* Mg2ZnO3 (Immm): PBE ΔH_f -2.3 eV per atom
* Zn4SSe2Te (Pmm2): PW91 ΔH_f -0.6 eV per atom
* Ga3AlO6 (#146), (0001) biaxial strain, ε = +2%: LDA reciprocal of the direction-averaged inverse hole effective mass 1.631 m₀, strain energy 11.83 meV per atom, mean in-plane normal stress in the tension-positive convention 9.904 GPa
* Sc2AlY3N6 (P2/m): rSCAN (remark: doubtful: it includes the strain energy of another functional's geometry) ΔH_f -1.8 eV per atom
* In (#166): PBE direction-averaged Drude plasma frequency 9.960 eV, Drude ħω_p (ab-plane component) 9.798 eV, ω_p ∥ c 10.28 eV, bulk resistivity × MFP, directional mean 7.744 10⁻¹⁶ Ω m², ab-plane ρ × λ 8.006 10⁻¹⁶ Ω m² [lab value: In (I4/mmm): plasma energy 10.9 eV (unrestricted Drude plus two-Lorentz fit)]
* NaAsF6 (#225): PBEsol atomic volume 17 Å³ per atom
* Ba2BiSbO6 (#225): PBE atomic volume 16 Å³ per atom [lab value: volume 15.79 Å³/atom (diffraction)]
* NbWMo (#42): PBEsol theoretical band gap E_g 0.0 eV